Computed values

PBEsol predicts that Ag5Nb (P4/mmm, No. 123) (with the lattice vectors of ZrAg5) has a D(E) averaged from about 0.2 eV below to about 0.2 eV above EF of 0.536 states/eV per atom.
r2SCAN predicts that MgMn2SeTe2 (Immm) (remark: not the ground state) has a D(E) averaged from about 0.2 eV below to about 0.2 eV above EF of 0.036 states/eV per atom, a spin polarization near EF of 99.00 % and a max. atomic spin moment ms of 4.612 μB.
LDA gives GaNiPt2 (P4/mmm, No. 123) a D(E) averaged from about 0.2 eV below to about 0.2 eV above EF of 0.903 states/eV per atom, an average electron speed at the Fermi level of 2.834 10⁵ m/s and a max. atomic spin moment ms of 0.000 μB.
TASK gives carbon ditelluride (CTe2) (Cmce, No. 64) (external pressure of 3 GPa) a D(E) averaged from about 0.2 eV below to about 0.2 eV above EF of 0.064 states/eV per atom.
r2SCAN+SOC gives BiAu2Sr2 (P4/mbm, No. 127) a D(E) averaged from about 0.2 eV below to about 0.2 eV above EF of 0.432 states/eV per atom and an energy difference ΔE with respect to the Cmmm phase of 66.12 meV/atom.
PBEsol predicts that Ba2AgAuIn (Imm2) (-1.2% uniaxial strain along [010]) has a D(E) averaged from about 0.2 eV below to about 0.2 eV above EF of 0.657 states/eV per atom, a ΔE vs. the undeformed cell of 0.556 meV/atom and a uniaxial stress (tension positive) of -0.458 GPa.
r2SCAN predicts that Ta6SiC2 (P-6, No. 174) has a D(E) averaged from about 0.2 eV below to about 0.2 eV above EF of 0.628 states/eV per atom.
r2SCAN gives SrPdCuZn (R3m) a D(E) averaged from about 0.2 eV below to about 0.2 eV above EF of 0.381 states/eV per atom, an average electron speed at the Fermi level of 6.906 10⁵ m/s, an arithmetic mean of the Voigt and Reuss shear moduli of 24.87 GPa, an isotropic Young's modulus in the Voigt–Reuss–Hill (VRH) scheme of 65.16 GPa, a C11 of 122.2 GPa and a C12 of 53.31 GPa.
MGGAC gives Ta7Nb (C2/m) a D(E) averaged from about 0.2 eV below to about 0.2 eV above EF of 1.289 states/eV per atom.
PBEsol predicts that Pd3S (Cmcm) (+2% biaxial strain in the (010) plane, other dimensions held) has a D(E) averaged from about 0.2 eV below to about 0.2 eV above EF of 0.416 states/eV per atom, a ΔE vs. the undeformed cell of 11.10 meV/atom and a mean in-plane normal stress in the tension-positive convention of 5.521 GPa.
r2SCAN+rVV10 predicts that ZnAu5Na (I-4m2, No. 119) (with the lattice vectors of SrAu5Zn) (remark: doubtful: the k-mesh, or the interpolation on it, may be too coarse) has a D(E) averaged from about 0.2 eV below to about 0.2 eV above EF of 0.242 states/eV per atom.
optB88-vdW gives MgIrRhAl (F-43m) (+3% biaxial strain in the (001) plane, other dimensions held) a D(E) averaged from about 0.2 eV below to about 0.2 eV above EF of 0.298 states/eV per atom, an average electron speed at the Fermi level of 8.528 10⁵ m/s, a ΔE vs. the undeformed cell of 28.93 meV/atom and a mean in-plane normal stress in the tension-positive convention of 10.13 GPa.
optB88-vdW predicts that zirconium monosilicide (ZrSi) (Cmmm, No. 65) (with the lattice vectors of TaSi) has a D(E) averaged from about 0.2 eV below to about 0.2 eV above EF of 0.480 states/eV per atom and an average electron speed at the Fermi level of 4.682 10⁵ m/s.
WC gives CaIr2In2 (I4/mmm) (+2% uniaxial strain along [001]) a D(E) averaged from about 0.2 eV below to about 0.2 eV above EF of 0.466 states/eV per atom.
Experiment gives CoNi (alloy, Fm-3m) an ordered moment of 1.8 μB (for Co, neutron diffuse scattering). HSE06 gives CoNi (Pmma) a D(E) averaged from about 0.2 eV below to about 0.2 eV above EF of 0.408 states/eV per atom, a spin polarization near EF of -51.17 % and a max. atomic spin moment ms of 2.158 μB.
PBEsol gives thallium monotelluride (TlTe) (I4/mcm, No. 140) (with the lattice vectors of TlSe) a D(E) averaged from about 0.2 eV below to about 0.2 eV above EF of 0.218 states/eV per atom.
LAK predicts that Al3Cu2IrZr3 (P-62m, No. 189) (external pressure of 12 GPa) has a D(E) averaged from about 0.2 eV below to about 0.2 eV above EF of 0.659 states/eV per atom.
HSE06 gives Mg4PdHg2 (R-3m) (on the lattice of Mg4PdZn2) a D(E) averaged from about 0.2 eV below to about 0.2 eV above EF of 0.256 states/eV per atom.
PBEsol predicts that Sn2NiInCu (P3m1, No. 156) has a D(E) averaged from about 0.2 eV below to about 0.2 eV above EF of 0.403 states/eV per atom.
r2SCAN gives Al3PtIr2 (P4/mmm, No. 123) a D(E) averaged from about 0.2 eV below to about 0.2 eV above EF of 0.196 states/eV per atom, an arithmetic mean of the Voigt and Reuss shear moduli of 99.95 GPa, an isotropic Young's modulus in the Voigt–Reuss–Hill (VRH) scheme of 262.3 GPa, a C11 of 418.2 GPa, a C12 of 115.1 GPa and a C13 of 193.8 GPa.
rev-vdW-DF2 predicts that Ni2FeV (P4/mmm, No. 123) ((001)-plane biaxial strain: -0.5%) (remark: doubtful) has a D(E) averaged from about 0.2 eV below to about 0.2 eV above EF of 0.801 states/eV per atom, an average electron speed at the Fermi level of 1.842 10⁵ m/s, a spin polarization near EF of -81.10 % and a max. atomic spin moment ms of 1.308 μB.
r2SCAN+rVV10 predicts that Sn2TiTe2Se4 (C2/m) has a D(E) averaged from about 0.2 eV below to about 0.2 eV above EF of 0.388 states/eV per atom.
GAM gives Nb3ScYC4 (Cm, No. 8) a D(E) averaged from about 0.2 eV below to about 0.2 eV above EF of 0.331 states/eV per atom.
PBEsol predicts that CoIrMo4Si2 (P-4m2, No. 115) has a D(E) averaged from about 0.2 eV below to about 0.2 eV above EF of 0.700 states/eV per atom, a spin polarization near EF of 40.28 %, an arithmetic mean of the Voigt and Reuss shear moduli of 62.70 GPa, an isotropic Young's modulus in the Voigt–Reuss–Hill (VRH) scheme of 174.2 GPa, a C11 of 351.4 GPa and a C12 of 213.4 GPa.